| Compound | Symmetry | Method | Result | measured |
|---|---|---|---|---|
| Li2CuSi | F-43m | r2SCAN | smallest principal plasma frequency ħω_p 7.04 eV; planar-surface αs 26 %; quasi-static Q_LSPR (−ε1/ε2) at 532 nm 1.42; reflectivity R(λ = 532 nm) 54 %; visible light transmittance of a film 10 nm thick 87 %; polarised reflectance contrast ΔR at 532 nm 0 points | - |
| RbBiTe2 | R-3m, rhombohedral | HSE06 | computed smallest direct gap 1.80 eV | - |
| PbGe2Se3 | Ama2, orthorhombic | HSE06 | computed energy gap 0.9 eV | - |
| BaRh2B2 | I4/mmm, tetragonal | PBEsol | V/N 17 Å^3/atom | volume 17.24 Å³/atom (diffraction) |
| TaO(PO4) | Pnma, orthorhombic | an independent-particle absorption spectrum (r2SCAN, shifted to HSE06's gap) | optical anisotropy Δn (589 nm) 0.059; index of refraction at 589 nm 1.83; computed absorption onset relative to the band gap 0.04 eV | - |
| NaPtH2 | P4/mmm, tetragonal | r2SCAN | net spin moment 0.0 μB/atom | - |
| Ba3Ge2C6H3 | R3m | r2SCAN | r2SCAN electron-phonon resistivity at 300 K in the lowest-resistivity direction 11.92 micro-ohm cm; ρ_max/ρ_min over crystal directions in r2SCAN 79.89; r2SCAN electron-phonon resistivity at 77 K in the Ziman approximation 2.27 micro-ohm cm; phonon-limited temperature coefficient of resistivity α (r2SCAN, 300 K) 0.64 % per K; r2SCAN Drude scattering time τ at 300 K 36.9 fs; r2SCAN plasma frequency 2.73 eV | - |
| monoclinic LiYO2 | - | HSE06 | computed energy gap 5.9 eV | - |